Computed values

cubic MgHf₃N₄ (space group Pm-3m) by r2SCAN, from the optical spectrum → plasma frequency of the Drude term 6.70 eV
trigonal V₄AlSn (space group P3m1) by DFT-r2SCAN → K0 118 GPa
La2Si3O9 (space group P63/m) by DFT-r2SCAN → E_f -3.35 eV atom⁻¹
2H-GaSb by DFT-r2SCAN → net spin moment 0.00 Bohr magnetons per atom
ilmenite-type CaSnO₃ by r2SCAN+rVV10 → phonon thermal conductivity κph in the direction where it is highest, from the Boltzmann equation with r2SCAN at 300 K 14.62 W/(m K)
α-BaZr(PO₄)₂ (space group C2/m) by r2SCAN+rVV10 → cell volume per atom 14.7 Å3/atom
trigonal Cr₂UO₆ (space group P-31m), temperature: 300, grain: 20, mass of: U, mass: 58.7 by Boltzmann equation in r2SCAN+U, with U's mass set to 58.7 (remark: without scattering by spins) → Tr(κph)/3 at T = 300 K from the phonon Boltzmann equation at the r2SCAN+U level, with one atomic species assigned a different mass 30.96 W/(m K), lattice thermal conductivity along the most conductive direction at 300 K from the Boltzmann transport equation (r2SCAN+U, atomic mass of one element changed) 31.41 W/(m K), lattice thermal conductivity along the least conductive direction at 300 K (BTE, r2SCAN+U, atomic mass of one element modified) 30.07 W/(m K), ratio of κph in the most conductive direction to that in the least conductive at 300 K with one element assigned a different mass (BTE, r2SCAN with Hubbard U) 1.04, mean lattice thermal conductivity κl at 300 K with all elements monoisotopic and one assigned a different mass (Boltzmann transport, r2SCAN with a Hubbard U) 31.20 W/(m K), r²SCAN+U phonon BTE thermal conductivity in the a direction at 300 K with a modified mass for one atomic species 31.41 W/(m K)
orthorhombic ZnV₂O₆ (space group Pbcn) by r2SCAN+U → low-frequency dielectric constant 26.9 [experiment: ZnV2O6 (C2/m): static permittivity = 14.6 (polycrystal, microwave dielectric measurement)]
GaTa3N4 (space group Pm-3m) by DFT-r2SCAN → net spin moment 0.00 Bohr magnetons per atom
orthorhombic Y₄PtAl₃ (space group Pmm2) by DFT-r2SCAN → E_f -0.69 eV atom⁻¹
tetragonal HfZr₄C₅ (space group I4/mmm) by r2SCAN, intrinsic part, bands filled at 300 K → SHC for spin along the spin-current direction (r2SCAN) 149 ħ/e S/cm, intrinsic spin Hall conductivity calculated with r²SCAN -218 ħ/e S/cm
orthorhombic Li₅ScO₄ (space group Pbca) by DFT-r2SCAN → calculated density 2.38 g/cm³, decomposition energy ΔEd (compound minus competing phases) 69 meV atom⁻¹, E_coh per atom 4.74 eV atom⁻¹
chalcopyrite MgGeAs₂, temperature: 300, mass of: Mg, mass: 112.4 by Boltzmann equation in r2SCAN, with Mg's mass set to 112.4 → relative coherence contribution to the lattice thermal conductivity at 300 K (BTE, r2SCAN, one element's mass changed) 0.97 %, four-phonon contribution to the total scattering rate of heat-carrying phonons at 300 K with one element's mass modified (BTE, r2SCAN) 8.9 %, phonon mean free path at 50% cumulative lattice thermal conductivity at 300 K (BTE, r2SCAN, one element's mass changed) 219.7 nm, lattice thermal conductivity along the a axis at 300 K from the Boltzmann transport equation in r2SCAN with the atomic mass of one element changed 10.23 W/(m K), b-direction κph at 300 K from the Peierls–Boltzmann equation at the r²SCAN level, with one element assigned a different atomic mass 10.23 W/(m K), c-axis lattice thermal conductivity at 300 K from the Boltzmann transport equation in r2SCAN with the atomic mass of one element altered 10.44 W/(m K)
cubic Ti₂MoIr (space group Fm-3m) by the Boltzmann equation for a metal (r2SCAN, scaled by Ziman's formula, with PBEsol's spin-orbit correction) → electrical resistivity due to phonon scattering at 77 K in the Ziman approximation, using r2SCAN with any correction for spin-orbit interaction 2.19 μΩ·cm
monoclinic Ti₂V₃C₄ (space group C2/m) by r2SCAN with the coupling to phonons → electronic specific heat coefficient γ calculated with r2SCAN 13.22 mJ/(mol K²)
Gd3CdAlS7 (space group P63) by DFT-HSE06 → calculated band gap 3.31 eV
hexagonal CaLaHg₆ (space group P-6m2) by DFT-r2SCAN → calculated density 11.32 g/cm³, decomposition energy ΔEd (compound minus competing phases) 11 meV atom⁻¹, E_coh per atom 1.56 eV atom⁻¹, DOS at EF 0.66 per eV per atom
kyanite (Al₂SiO₅) (space group P-1) by DFT-r2SCAN → modulus of rigidity 134 GPa, Young modulus 327 GPa [experiment: shear modulus = 96.6 GPa (kyanite, 298 K); Al2SiO5 (sillimanite, Pnma): Young's modulus = 235.9 GPa]
rhombohedral GeSb₃Te₆ (space group R3), (10-14)-oriented surface by r2SCAN+rVV10 → surface energy γ 0.27 J m-2
triclinic VS₂Br₂ (space group P-1) by r2SCAN+rVV10 → cell volume per atom 23.3 Å3/atom
triclinic MgNb₄O₁₀ (space group P1) by DFT-r2SCAN → a-axis lattice thermal conductivity at 300 K (r2SCAN, phonon BTE) 6.36 W/(m K), component of the lattice thermal conductivity tensor along b at 300 K (DFT-r2SCAN, BTE) 6.65 W/(m K), lattice thermal conductivity κL in the c direction at 300 K from the phonon BTE with the r2SCAN functional 5.31 W/(m K), mean free path above which phonons carry half of the heat at 300 K (Boltzmann transport, r²SCAN) 47.1 nm, mean κ_lat at 300 K with no phonon–isotope scattering (r2SCAN phonon BTE) 6.06 W/(m K), relative weight of four-phonon processes in the scattering of heat-conducting phonons at 300 K (r2SCAN Boltzmann transport) 4.0 %
cubic AuSb (space group Fm-3m), wavelength: 633, thickness: 10 by DFT-r2SCAN → CIE b* -5, chroma 7, solar absorptivity of a planar surface 16 %, visible light transmittance of a film 10 nm thick 17 %, spectral width of the hyperbolic region 0.00 eV, difference in %R between polarizations (λ = 633 nm) 0 points
CuPt-ordered GaAlAs2 (space group R3m) by DFT-HSE06 → 300 K lattice thermal conductivity (LTC) along a from the Peierls–Boltzmann equation using HSE06 46.08 W/(m K), lattice thermal conductivity along the b axis at 300 K from the Boltzmann transport equation with HSE06 46.08 W/(m K), c-axis lattice thermal conductivity at 300 K from the Boltzmann transport equation with HSE06 39.23 W/(m K), phonon mean-free-path at a normalised accumulated thermal conductivity of 0.5 at 300 K (Peierls–Boltzmann equation, HSE06) 217.5 nm, average lattice thermal conductivity without isotope scattering at 300 K from the Boltzmann transport equation using HSE06 44.61 W/(m K), fraction of the scattering of heat-carrying phonons arising from four-phonon (4ph) processes in an HSE06 Boltzmann transport calculation at 300 K 9.9 % [experiment: Al0.5Ga0.5As (alloy, F-43m): thermal conductivity = 11 W/(m K) (alloy)]
hexagonal Bi₂Si₃O₉ (space group P6₃/m) by DFT-r2SCAN → calculated density 5.56 g/cm³, decomposition energy ΔEd (compound minus competing phases) 3 meV atom⁻¹, E_coh per atom 5.60 eV atom⁻¹